Calculated properties

formula & symmetry & case & functional & remark & result & measured \\
\hline
In$_4$Ga$_4$As$_7$Sb & Amm2 & -1.6% uniaxial strain along [100] & DFT-PBEsol & - & total energy per atom referenced to zero strain 1.707 meV/atom; uniaxial stress (tension positive) -1.330 GPa & - \\
trivanadium silicide & P6$_3$/mmc & - & PET-OMat-S (machine-learned potential) & - & E$_f$ -0.29 eV atom⁻¹ & V3Si (A15, Pm-3n): formation enthalpy = -37 kcal/mol (298 K) \\
CSi$_9$ & I$\bar{4}$ & - & DFT-r2SCAN & - & average volume per atom 17.6 Å³/atom & - \\
HfZr$_2$TiSi$_8$ & Cm & +4.5% shear strain between [001] and [010] & DFT-PBE & - & nearest-neighbor distance averaged over all atoms 2.520 Å; minimum first-shell distance around Zr 2.660 Å; d$_{max}$ from Zr to its first coordination shell 3.025 Å & - \\
InGa$_2$N$_3$ & P3m1 & - & DFT (LDA) & - & calculated E$_{gap}$ 0.53 eV & - \\
hcp Ag & P63/mmc & - & GFN1-xTB (tight binding) & - & lowest zone-center optical phonon frequency (negative if imaginary) 65.69 1/cm & - \\
In$_9$Al$_2$GaTe$_3$Se$_9$ & P31m & -1% biaxial strain in the (0001) plane & MACE-MPA-0+D3(BJ) (machine-learned potential) & - & average volume per atom 29.9 Å³/atom & - \\
AlBP$_2$ & P3m1 & -1% biaxial strain in the (0001) plane & DFT-r2SCAN & - & lattice parameter a 3.473 Å; lattice parameter c 17.99 Å; crystal density 2.644 g/cc; nearest-neighbor distance averaged over all atoms 2.093 Å; minimum first-shell distance around B 1.980 Å; d$_{max}$ from B to its first coordination shell 2.103 Å & - \\
GeZnO$_2$ & Pmc2$_1$ & - & WC & - & harmonic average of the effective mass of holes over crystal directions 0.952 m₀ & - \\
MgCdPI & P3m1 & -1% biaxial strain in the (0001) plane & PBE+D3(BJ) & - & relative change in the (0001) interplanar spacing 0.533 % & - \\
Hf$_2$ZrSe$_6$ & P$\bar{3}$m1 & -0.8% biaxial strain in the (0001) plane & PBE+D3(BJ) & - & lattice parameter a 3.692 Å; lattice parameter c 18.25 Å; crystal density 7.106 g/cc; nearest-neighbor distance averaged over all atoms 2.667 Å; minimum first-shell distance around Zr 2.677 Å; d$_{max}$ from Zr to its first coordination shell 2.677 Å & - \\
vysotskite (PdS) & P42/m & - & DFT (LDA) & doubtful: it includes the strain energy of another functional's geometry & E$_f$ -0.48 eV atom⁻¹ & formation enthalpy = -75 kJ/mol \\
B-Ta2O5 & C2/c & +2.25% biaxial strain in the (010) plane & HSE06@PBE & - & calculated E$_{gap}$ 4.76 eV & Ta2O5 (phase not stated): band gap = 4.0 eV (n-type) \\
InGaAlAs$_3$ & Cm & Cm order with 57% unlike pairs & DFT-PBEsol & - & harmonic average of the effective mass of holes over crystal directions 0.105 m₀ & - \\
Cs$_4$VO$_4$ & C2/c & - & PBE+U & - & magnetization M 0.11 μB per atom & - \\
HfTiSe$_4$ & - & two-dimensional structure, on the lattice of HfZrSe4 & DFT-r2SCAN & - & electron affinity 5.40 eV & - \\
boron nitride & - & two-dimensional structure, +2% biaxial strain in its plane & rev-vdW-DF2 & - & electron affinity 1.72 eV & - \\
M-type LuTaO4 & C2/c & - & DFT-PBE & - & calculated lowest direct band-gap energy E$_{dir}$ 4.176 eV & - \\
TaMo3Se8 & P-6m2 & +0.8% biaxial strain in the (0001) plane & DFT-PBE & - & calculated E$_{gap}$ 0.00 eV & - \\
InAlAsSb & R3m & - & DFT (LDA) & - & compression modulus 58 GPa & - \\
Ga$_2$PAs & Pmn2$_1$ & - & HSEsol & - & calculated lowest direct band-gap energy E$_{dir}$ 1.633 eV & GaP0.5As0.5 (alloy, F-43m): smallest direct gap = 2.04 eV (polycrystal, 1e+17 carriers per cm³, 300 K, electroreflectance) \\
tin & Pm$\bar{3}$m & started as Pm-3m & DFT (LDA) & - & calculated E$_{gap}$ 0.00 eV & Sn (α): band gap = 0.0 eV (300 K, direct) \\
Mn$_2$Ni$_4$InSb & R$\bar{3}$m & +0.5% biaxial strain in the (0001) plane & DFT-PBE & - & magnetization M 1.04 μB per atom & - \\
Ga3P2N & Cmc21 & +2.4% uniaxial strain along [001] & GLLB-SC & - & electron effective mass 0.38 m₀ & - \\
Ta$_2$VC$_3$ & Immm & -1.5% biaxial strain in the (100) plane & RPBE & - & average DOS within approximately ±0.2 eV of the Fermi level 0.406 states/eV per atom & - \\
Ge$_5$Si$_3$ & P3m1 & +1.5% biaxial strain in the (0001) plane, other dimensions held & Tersoff (force field) & - & total energy per atom referenced to zero strain 6.156 meV/atom; average in-plane stress (tensile positive) 2.968 GPa & - \\
2H delafossite copper gallium oxide & - & - & DFT-PBE & - & average volume per atom 11.4 Å³/atom & CuGaO2 (R-3m): volume = 11.32 Å³/atom (diffraction) \\
covellite copper(II) sulfide & - & at 2.5 GPa & DFT-PBEsol & - & average DOS within approximately ±0.4 eV of the Fermi level 0.286 states/eV per atom & - \\
HfZrN$_2$ & P$\bar{6}$m2 & - & DFT-PBEsol & - & average DOS within approximately ±0.2 eV of the Fermi level 0.274 states/eV per atom; mean carrier speed at the Fermi energy 5.869 10⁵ m/s & - \\
GaAlNSb & Pmm2 & - & DFT-PBEsol & - & crystal density 5.312 g/cc; nearest-neighbor distance averaged over all atoms 2.134 Å; lattice parameter a 3.257 Å; b lattice parameter 3.946 Å; lattice parameter c 5.654 Å; average nearest-neighbor distance at the 4-coordinate Sb site 2.687 Å & - \\
PtInSn & F$\bar{4}$3m & +3.6% uniaxial strain along [001] & DFT-PBEsol & - & average volume per atom 22.1 Å³/atom & - \\
CoNi$_3$Ge$_2$Si$_2$ & Pm & - & DFT-r2SCAN & doubtful: it includes the strain energy of another functional's geometry & E$_f$ -0.34 eV atom⁻¹ & - \\